{"formula": "W₂NiAl₃", "sg": "R3̄m, no. 166", "xc": "PBEsol+DMFT", "calculated band gap [eV]": 0.0}
{"formula": "NiZnSn₂O₆", "sg": "R3, no. 146", "xc": "AM05", "calculated band gap [eV]": 0.5}
{"formula": "gallium monosulfide (GaS)", "sg": "R3̄m, no. 166", "case": "+3.38% [11̄00]/[0001] shear strain", "experiment": "GaS (3-layer polytype, R-3m): band gap = 2.55 eV (film, room-temperature photoluminescence)", "xc": "N12-SX", "calculated band gap [eV]": 2.6}
{"formula": "Sr₂CoZnO₂Se₂", "sg": "P3m1, no. 156", "xc": "BLYP", "remark": "not the ground state", "calculated band gap [eV]": 0.3}